Calculated properties

[LDA] 1T-HfS2: lowest zone-center optical phonon frequency (negative if imaginary) = 154.5 cm^-1
[PBEsol] MnPd (space group P4/mmm): average volume per atom = 14.0 Å^3/atom; vs experimental value: volume 14.84 Å³/atom (diffraction)
[PBEsol] half-Heusler HfNiSi: average volume per atom = 15.7 Å^3/atom
[PBE+D3] CsH2SbO4 (space group P2_1), -2.25% (001) biaxial strain: electron effective mass = 0.63 m_e
[GLLB-SC] ordered SnS1.5Se0.5 (space group P3m1): calculated Eg (direct) = 1.780 eV
[r2SCAN] LiFe2Co3O8 (space group R3m): highest spin magnetic moment among all atomic sites = 4.040 μ_B
[PBEsol] grattarolaite (Fe3PO7), -1.5% (0001) biaxial strain (remark: not the ground state): average volume per atom = 11.6 Å^3/atom; vs experimental value: unstrained Fe3PO7 (R3m): volume 11.54 Å³/atom (diffraction)
[LAK] SrCdSn2 (space group Amm2): density of electronic states g(E) within roughly 0.2 eV on either side of the Fermi level = 0.351 states/eV per atom, average Fermi velocity = 7.433 10⁵ m/s